First-principles data

We ran PET-MAD-S 1.6 (machine-learned potential) on NiSrSO2 (space group Cmcm, No. 63) (remark: doubtful: the cell and its end members may not have kept one structure) and found that its ΔH_mix relative to SrNiO3 (P63/mmc) and SrNiS3 (P63/mmc) is 117.2 meV/atom.

When L10 NiFe (space group P4/mmm, No. 123) is calculated with EAM (force field), the average volume per atom is 11.3 A^3/atom. Experiment gives it a volume of 11.49 Å³/atom (diffraction).

We ran HSEsol on a neutral H interstitial in Pd3As (space group P1) (32-atom cell) and found that its near-Fermi-level density of states (DOS, window half-width ≈ 0.4 eV) is 0.298 states/eV per atom.

We ran DFT (PBEsol) on the (100) surface of BaIrNiSi2 (space group I-4m2) (8.0 Å film) and found that its surface energy is 1.13 J/m2.

We ran r²SCAN+rVV10 on a substitutional Co impurity at the Ga site in alpha-gallium oxide (space group R-3c, No. 167) (substitution level 1/16) and found that its calculated max. energy gap near E_F is 2.616 eV and its calculated HOMO-LUMO gap is 2.616 eV. In the lab, undoped Ga2O3 (α, corundum, R-3c) shows a band gap of 5.1 eV.

We ran DFT (r2SCAN) on LaCe2In2 (space group Imm2) and found that its near-Fermi-level density of states (DOS, window half-width ≈ 0.4 eV) is 1.469 states/eV per atom, its spin polarization near E_F is 52.13 % and its maximum site-projected spin moment is 0.924 Bohr magnetons.

When a neutral U vacancy in K2UO4 (space group I4/mmm) (35-atom cell) is calculated with SCAN+rVV10, the M_tot per cell is 5.999 Bohr magnetons and the maximum site-projected spin moment is 0.843 Bohr magnetons.

We ran hybrid DFT (HSE06) on In substituting for Nb in NbS (space group P3m1) (1 in 18) and found that its near-Fermi-level density of states (DOS, window half-width ≈ 0.4 eV) is 0.521 states/eV per atom.

When a substitutional Ga impurity at the Sn site in SnCaF6 (space group Fm-3m, No. 225) (substitution level 1/4) is calculated with vdW-DF, the M_tot per cell is 1 Bohr magnetons and the maximum site-projected spin moment is 0.160 Bohr magnetons.

When neutral Cs on the Rb site in GaRbCs2F6 (space group Fm-3m, No. 225) (40-atom supercell) is calculated with DSH, the calculated max. energy gap near E_F is 11.90 eV and the calculated HOMO-LUMO gap is 11.90 eV.

We ran mTASK on a 2D sheet of hafnium disulfide (space group R-3m, No. 166) (layer count 1) and found that its E_vac − E_CBM is 4.51 eV.

When neutral interstitial Sn in Sn3Ge5Se3Te5 (space group Pm, No. 6) (32-atom supercell) is calculated with hybrid DFT (HSE06), the calculated HOMO-LUMO gap is 0.000 eV.